Simulation summary

Calculations on the (100) surface of antiperovskite Pr3InN in Pm-3m with r2SCAN meta-GGA yield a r2SCAN molecular adsorption energy of N2 of -2.01 eV.
With r2SCAN meta-GGA, we obtain for tetragonal Fe4Ni15Si in P4/mmm a formation energy from the elements of -0.18 eV atom⁻¹.
With BEEF-vdW, on RPBE's structures, we obtain for tetragonal Nb3Te2 (001) in I4/mmm (slab: large) a ΔE_ads of H* (DFT, BEEF-vdW) of 0.29 eV.
With r²SCAN+rVV10, we obtain for monoclinic Rb3GeSe3 (11-1) in C2/c a valence band maximum below the vacuum level of 3.67 eV.
With r2SCAN meta-GGA, we obtain for rhombohedral Ni3RuSi4 in R3 a formation energy from the elements of -0.50 eV atom⁻¹.
Calculations on orthorhombic strontium zinc oxide (SrZnO2) in Pnma with HSE06 hybrid DFT yield a calculated smallest direct gap of 3.85 eV, a calculated Eg (with SOC) of 3.85 eV, a theoretical density of 5.57 g/cm^3 and an energy relative to competing phases of 0 meV/atom. Measurements on SrZnO2 (Pnma) find a band gap of 3.95 eV (nanostructure, optical absorption edge).
With r²SCAN+rVV10, we obtain for cubic Zr3Cd3N (211) in Fd-3m a γ_surf of 1.75 J m-2.
Calculations on orthorhombic Ca2LaIr (021) in Pnma with r²SCAN+rVV10 yield a work function of 2.73 eV.
With HSE06 hybrid DFT, we obtain for monoclinic iron orthoniobate (FeNbO4) in C2/m a calculated band-gap energy of 3.66 eV. Measurements on FeNbO4 (alloy, Pbcn) find a band gap of 2.08 eV (photoelectrochemical spectral response).
Calculations on tetragonal KSrTa2O6 in P4/mmm with DFT (PBEsol) yield a G of 112 GPa.
Calculations on Nb2Si in I4/mcm with DFT (PBEsol) yield an average surface energy of the equilibrium crystal shape of 2.661 J m-2, a Wulff shape flatness of 1.1, an elongation of the equilibrium crystal shape of 1, a Wulff shape sphericity Ψ of 0.97 and a formation energy E_f of 5 nm NPs of -0.299 eV atom⁻¹.
Calculations on orthorhombic K2PdS2 in Immm with r2SCAN meta-GGA yield a compression modulus of 38 GPa.
With DFT (PBEsol), we obtain for Cu2ZnSnSe4 in I-42m a calculated band-gap energy of 0.00 eV. Experimentally, Cu2ZnSnSe4 (I-4) has a band gap of 1.0 eV.
With r2SCAN meta-GGA, we obtain for orthorhombic Pr3CuSi2 in Pnma (remark: 4f levels left out) a calculated band-gap energy of 0.00 eV.
Calculations on HfFe6Ge4Si2 in P6/mmm with r2SCAN meta-GGA yield a maximum local magnetic moment of 2.44 μB, a saturation magnetisation μ_0M_s of 0.00 T, an absolute DOS spin polarization at EF of 0.00 % and an energy of the lowest non-ferromagnetic order relative to the ferromagnetic state of -35 meV per magnetic atom.
With r²SCAN+rVV10, we obtain for a neutral vacancy on the selenium sublattice in monoclinic Cu2SiSe3 in Cc (Se-rich) a ΔEf of 2.07 eV.
With the study of adsorption in HSE06+D4 (starting from r²SCAN+rVV10's structures), we obtain for monoclinic OsSbS (010) in P2_1/c a CO adsorption energy (HSE06+D4) of -2.60 eV.
With B3LYP, we obtain for rhombohedral MgHgO2 in R-3m a formation energy from the elements of -1.61 eV atom⁻¹.
Calculations on Bi12CoO20 in I23 with r2SCAN meta-GGA yield a compression modulus of 62 GPa.
Calculations on monoclinic Hf5ZrN5 (201) in C2/m with r2SCAN meta-GGA yield a work function of 2.74 eV.
With RPBE, we obtain for orthorhombic RbSn3As3 (001) in Pnma (remark: relaxed again to a c axis 9% longer than its try's) a DFT (RPBE) adsorption energy for O* of 0.27 eV, an E_ads of CO (RPBE) of -0.10 eV and a ΔE_O* − ΔE_CO* from RPBE of 0.37 eV.
With r²SCANh, we obtain for cubic Pt3Bi2S2 in I2_13 a calculated band-gap energy of 0.00 eV.
With DFT (PBEsol), we obtain for Sc3RhO in Cmcm a theoretical density of 5.40 g/cm^3, an energy relative to competing phases of 15 meV/atom and a total DOS at the Fermi energy of 0.89 per eV per atom.
Calculations on Cu2HgSiSe2S2 in C2 with r2SCAN meta-GGA yield a formation energy from the elements of -0.42 eV atom⁻¹.